DFT results

HSE06+D3 run on C8H6Se2 (space group #14) finished: calculated direct band gap = 3.341 eV, harmonic mean of the directional hole effective masses = 2.955 m0
DFT-HSE06 run on MgCdZnHgTe4 (space group #25), -1% uniaxial strain along [010] finished: calculated direct band gap = 1.446 eV
B1WC run on Zn6TiO8 (space group #225) finished: calculated direct band gap = 2.881 eV
HSE12 run on Cd4SeTe3 (space group #156) finished: calculated direct band gap = 1.487 eV
DFT-PBEsol run on IrTaO4 (space group #13) finished: calculated direct band gap = 0.699 eV
DD-RSH-CAM run on SrLu2HfO6 (space group #148), on the lattice of SrLa2HfO6 finished: calculated direct band gap = 6.163 eV
DFT-HSE06 run on Cd5Se4Te (space group #160) finished: calculated direct band gap = 0.874 eV [experiment: CdSe0.8Te0.2 (alloy, P63mc): band gap 1.56 eV (film, optical absorption)]
HSE12s run on Ga2Al4P3Sb3 (space group #115), -3.6% biaxial strain in the (001) plane finished: calculated direct band gap = 1.085 eV
r2SCAN+D3(BJ) run on C6Br6 (space group #14) finished: calculated direct band gap = 2.688 eV
DD-r2SCANH run on CCl3F3Ge (space group #12), +1% uniaxial strain along [100] finished: calculated direct band gap = 9.328 eV
DFT-HSE06 run on In4Al3As4P3 (space group R3m), at 3 GPa finished: calculated direct band gap = 1.459 eV
evGW0@r2SCAN run on InGa5BN7 (space group R3m) finished: calculated direct band gap = 1.712 eV
r2SCAN+D3(BJ) run on NiS2 (space group #166) (remark: doubtful: it relaxed to a cell whose proportions differ from the given one's by over 8%) finished: calculated direct band gap = 0.583 eV
HSE06+D3 run on C10H4Cl2N2S (space group #2), at 1.5 GPa finished: calculated direct band gap = 2.174 eV
HSE06+D3(BJ) run on C5H5Cl3Ti (space group #11), at 0.5 GPa finished: calculated direct band gap = 3.801 eV
rev-vdW-DF2 run on C20H8N2S4 (space group #4), at 4.5 GPa finished: calculated direct band gap = 1.488 eV
DFT-PBEsol run on BaMgSbH (space group #129) finished: calculated direct band gap = 0.793 eV
RS-DDH run on YbIn2O4 (space group C2/m) (remark: 4f levels left out) finished: calculated direct band gap = 2.191 eV
DFT-PBEsol run on Ba2ZnO3 (space group #164) (remark: doubtful) finished: calculated direct band gap = 2.345 eV
DFT-PBEsol run on Al4SnGeTe2 (space group #82), -1.2% uniaxial strain along [110] finished: calculated direct band gap = 0.814 eV
DFT-r2SCAN run on PbCdF4 (space group #123) finished: calculated direct band gap = 4.204 eV
PBE0 run on ScInGaAlAs4 (space group #6) finished: calculated direct band gap = 2.032 eV
N12-SX run on FrKNaSb (space group #164) finished: calculated direct band gap = 0.658 eV
HSE06+D3(BJ) run on C16H22N2O4S (space group #1), at 2 GPa finished: calculated direct band gap = 2.103 eV, harmonic mean of the directional hole effective masses = 0.987 m0